Computed values

We ran LDA on orthorhombic ZnGa<sub>2</sub>Se<sub>2</sub>S<sub>2</sub> [Cmm2] (superlattice with a 1 + 1 repeat) (remark: doubtful: it includes the strain energy of another functional's geometry) and found that its ΔE<sub>f</sub> is -0.69 eV/atom. When hexagonal CeAgGe (cerium silver germanide) [P6<sub>3</sub>mc] is calculated with PET-OMat-S (machine-learned potential), the volume is 23.1 Å3/atom. Measurements on it find a volume of 22.98 Å³/atom (diffraction). When hexagonal NbSe (niobium selenide) [P-6m2] is calculated with HSE06, the electronic density of states near the Fermi level (within about 0.4 eV) is 0.531 states/eV per atom. When orthorhombic intermetallic YNi<sub>2</sub>In [Pmma] is calculated with PBEsol, the lattice constant a is 5.023 Å, the lattice parameter b is 3.953 Å, the length of lattice vector c is 6.935 Å, the crystallographic density D<sub>x</sub> is 7.746 g/cc, the mean nearest-neighbor separation is 2.540 Å and the average nearest-neighbor distance around Y (CN = 13) is 3.050 Å. We ran SOGGA on Pd4Al3Ga3 [P2/c] (2 + 2 superlattice) (remark: doubtful) and found that its electronic density of states near the Fermi level (within about 0.4 eV) is 0.268 states/eV per atom. When tetragonal intermetallic MnPtNi<sub>2</sub> [I-4m2] is calculated with OFR2 (remark: not the ground state), the electronic density of states near the Fermi level (within about 0.4 eV) is 1.239 states/eV per atom, the spin polarization ratio near the Fermi energy is -16.07 % and the maximum site-projected spin moment is 3.526 μ_B. We ran r2SCAN on trigonal intermetallic Ru<sub>3</sub>Co<sub>2</sub>Ni [P3m1] (remark: doubtful: it includes the strain energy of another functional's geometry) and found that its ΔE<sub>f</sub> is 0.11 eV/atom. When NaCl-type InSe is calculated with MACE-MPA-0 (machine-learned potential), the B<sub>0</sub> is 34 GPa. In the lab, it shows a bulk modulus of 51.2 GPa (rock-salt, high-pressure phase, extrapolated to zero pressure, powder XRD). We ran r2SCAN on La2NiPtGe4 [Amm2] (1 + 1 superlattice) and found that its electronic density of states near the Fermi level (within about 0.4 eV) is 0.396 states/eV per atom. When orthorhombic ordered Rb<sub>0.5</sub>K<sub>0.5</sub>O [Aem2] (superlattice with a 1 + 1 repeat) is calculated with SevenNet-0 (machine-learned potential), the volume is 21.3 Å3/atom. We ran HSE06 on orthorhombic SrCaIr<sub>2</sub>O<sub>6</sub> (strontium calcium iridium oxide) [Amm2] (superlattice with a 1 + 1 repeat) and found that its ΔE<sub>f</sub> is -1.65 eV/atom. When tetragonal intermetallic SrInBi<sub>2</sub> [P4/mmm] is calculated with LDA, the computed band gap is 0.00 eV.